{"formula": "HfSi2", "sg": "Cmcm", "case": "0.2 at.% excess Si", "xc": "r2SCAN + dilute-defect thermodynamics", "remark": "this method missed its lab check on diffusion in compounds; a lower path may exist", "effective activation energy at 300 °C of diffusion by the Hf vacancy, formation plus migration (along b) [eV]": 6.36, "effective activation energy at 300 °C of diffusion by the Hf interstitial, formation plus migration (along b) [eV]": 11.33}
{"formula": "aqueous equilibrium C4H16N3³⁺ ⇌ C4H15N3²⁺ + H⁺", "case": "ligand, in any protonation state: diethylenetriamine", "xc": "ωB97M-V/C-PCM//B3LYP-D4 with no outer waters and a literature proton hydration energy", "remark": "the same calculation in ωB97M-V/SMD missed its lab check", "pKa at 25 °C": -4.1}
{"formula": "alpha-alumina", "sg": "R-3c", "case": "iron on the aluminum site (Fe_Al), charge 0, spin 5/2, about C3 symmetry, nucleus: Al with 6 O at 1.85 to 1.97 Å, 2.82 Å from the atom with the most spin, mean of 3 alike", "xc": "DD-PBE0 on HSE06 geometries", "remark": "the isotropic part lacks core polarization", "isotropic ²⁷Al hyperfine coupling a [MHz]": 0.42, "axial ²⁷Al hyperfine coupling b (A∥ = a + 2b) [MHz]": 0.85}
{"formula": "rutile modification of TiO₂", "case": "(110) film clamped to the lattice of IrO2, space group Cmm2, the ideal rutile cell's axes a ≤ b, single domain at 0 K and fixed strain", "xc": "r2SCAN+rVV10 with PBEsol's Born charges and ε∞", "remark": "this method missed its lab check; the cell is polar, so this may be a frozen ferroelectric's response; undoped rutile TiO2 comes out much too soft", "permittivity between fields of ±1 MV/cm (normal to the film)": 94.2, "polarization induced by 1 MV/cm (normal to the film) [μC/cm²]": 8.25, "energy density stored at 1 MV/cm (normal to the film) [J/cm³]": 4.07}
{"formula": "the gas-phase reaction [InI]2 → 2 InI", "xc": "a collision-limit estimate on CCSD(T)//PBE0-D3(BJ)", "remark": "not checked against measurements", "log10 of an upper bound on the high-pressure rate constant in s⁻¹ (200 °C)": 7.5, "log10 of an upper bound on the high-pressure rate constant in s⁻¹ (300 °C)": 9.2, "log10 of an upper bound on the high-pressure rate constant in s⁻¹ (400 °C)": 10.3}
{"formula": "B1 yttrium bismuthide", "xc": "RPBE", "remark": "without dispersion, so weakly bound layers or chains may lie too far apart", "lattice constant a [Å]": 6.395, "expt.": "a = 6.261 Å"}
{"formula": "polar orthorhombic (Pca21) ZrO₂ with Gd on 6.25% of the cation sites and compensating vacancies on 1.56% of the O sites", "case": "clamped to the polar phase's (001) plane at 0% biaxial strain, in its own lowest orientation, one quasi-random Zr30Gd2O63 cell", "xc": "PBEsol", "remark": "not checked against measurements", "shortest edge of the pseudocubic cell [Å]": 5.077, "middle edge of the pseudocubic cell [Å]": 5.112, "longest edge of the pseudocubic cell [Å]": 5.262}
{"formula": "amorphous In-Ga-O with In:Ga = 1:1", "case": "O atom (bonded to 2 In and 2 Ga; 2.68 Å from the defect) at interstitial H (charge -1; as H on metal; nearest metals In at 1.8 Å, Ga at 2.3 Å, Ga at 2.9 Å, In at 3.0 Å and Ga at 3.2 Å)", "xc": "LAK on r2SCAN geometries", "remark": "such values missed their lab check; a learned potential made the glass; usually not the lowest form at this charge", "quadrupole coupling C_Q of ¹⁷O [MHz]": 3.08}